compound, symmetry, system, observed, functional, remark, result
Mg2SnSiO6, R3, -, -, r2SCAN meta-GGA, doubtful, hole mass (harmonic mean over directions) 2.042 m_e
PtAsF, -, sheet, -, HSE06 hybrid DFT, doubtful, ionization potential 6.83 eV
Ba2BiNbO6, Pmm2, -, -, DFT-LDA, doubtful, hole mass (harmonic mean over directions) 0.976 m_e
B2 AuZn, Pm-3m, at 15 GPa, AuZn (Pm-3m) at ambient pressure: volume = 16.23 Å³/atom (diffraction), DFT-LDA, -, volume 13.8 Å³ per atom
Eu2Ir6Rh6P7, P-3, -, -, PBE+U, -, volume 15.0 Å³ per atom
Hf3Nb2N5, R-3m, -, -, r2SCAN meta-GGA, -, lattice constant a 3.157 Å; lattice constant c 38.86 Å; density 11.75 g/cm³; mean distance to the nearest neighbour 2.229 Å; shortest distance from Nb to its first shell of neighbours 2.231 Å; longest distance from Nb to its first shell of neighbours 2.238 Å
Ag2I3, R-3c, -, -, r2SCAN meta-GGA, -, density of states within about 0.2 eV of the Fermi level 1.080 states/eV per atom
Sr2HfRuO6, I4/m, -, -, DFT (PBEsol), doubtful: it includes the strain energy of another functional's geometry, energy of formation -2.68 eV per atom
Fe8PtNi3, P-3m1, +1.5% uniaxial strain along [0001], -, DFT (PBEsol), -, mean transverse strain -0.368 %
Sc2InAlN4, Cmmm, +2% uniaxial strain along [100], -, DFT (PBE), -, mean electron mass 0.24 electron masses
NbRhS4, -, nanosheet, -, DFT (PBEsol), -, electron affinity 5.59 eV
HfTi2VO8, P2, -, -, AM05, -, largest spin moment on one atom 0.709 μB